Computed values

vdW-DF-cx gives Sc2TiRuAl2 (space group I4mm) a density of states within about 0.4 eV of the Fermi energy of 0.540 states/eV per atom.
SCAN predicts that VCa3N3 (space group Cmcm, orthorhombic) has a calculated E_gap of 1.04 eV.
ωB97X gives SnCsTeS2 (space group P1, triclinic) a calculated lowest direct band-gap energy E_dir of 6.420 eV.
r²SCAN-L gives GaInAg2SSe3 (space group P1, triclinic) a calculated E_gap of 0.71 eV.
PBEsol gives LaSr2NaTe4 (space group P2/m, monoclinic) (remark: doubtful) a static k value of 14.1.
PBEsol predicts that WTaN2 (space group Cmc2_1, orthorhombic) has a density of 15.73 g/cc, an average nearest-neighbor distance of 2.190 Å, an a-axis length of 5.727 Å, a lattice constant b of 5.781 Å, a c-axis length of 5.009 Å and a mean bond length between the W site and its 6 nearest neighbours of 2.201 Å.
MACE-MPA-0 (machine-learned potential) predicts that MgTiZn (space group P4/nmm) (remark: doubtful: it relaxed to a cell whose proportions differ from the given one's by over 8%) has a C44 of 53.23 GPa, a Poisson's ratio (Voigt–Reuss–Hill average) of 0.353, a speed of sound (longitudinal, polycrystalline) of 4.636 km s⁻¹, a transverse acoustic velocity vT in polycrystalline form of 2.209 km s⁻¹ and a θD from the mean sound velocity of 284.6 K.
GW (G0W0 from r²SCAN) predicts that AgSbF6 (space group R-3, rhombohedral) has a calculated lowest direct band-gap energy E_dir of 5.057 eV.
r²SCAN+SOC gives ZrCaGeO5 (space group C2/c, monoclinic) (+0.8% (001) biaxial strain) a calculated E_gap of 4.47 eV.
PET-MAD-S 1.6+D3(BJ) (machine-learned potential) predicts that YTeBr (space group Pmmn, orthorhombic) (+2% biaxial (001) strain at constant perpendicular cell length) has a ΔE vs. the undeformed cell of 7.240 meV per atom and an average in-plane stress (tensile positive) of 1.603 GPa.
rMS-RPBEl gives Al2NP (space group Pmn2_1, orthorhombic) (-1.5% (001) biaxial strain) a ΔE vs. the undeformed cell of 6.468 meV per atom and an average in-plane stress (tensile positive) of -4.617 GPa.
SCAN predicts that InAg2Ta (space group F-43m, cubic) has a cell volume per atom of 18.2 Å3/atom.
r2SCAN gives SnRuCoMn (space group Pmmm, orthorhombic) a density of states within about 0.2 eV of the Fermi energy of 0.572 states/eV per atom, an avg. Fermi velocity vF of 2.863 10⁵ m/s, a spin polarization near EF of -7.23 %, a shear modulus (VRH average) of 87.06 GPa, a polycrystalline Young's modulus (Hill) of 221.5 GPa and a maximum site-projected spin moment of 3.760 μ_B.
r2SCAN predicts that SnAu (space group Pnma, orthorhombic) has a cell volume per atom of 22.0 Å3/atom. When SnAu (P63/mmc) is measured, the volume is 22.35 Å³/atom (diffraction).
r2SCAN predicts that Sc4AsSe3 (space group Cmmm) has a formation energy per atom of -1.81 eV per atom.
mBEEF gives MoW3 (space group Fm-3m, cubic) an avg. Fermi velocity vF of 5.606 10⁵ m/s.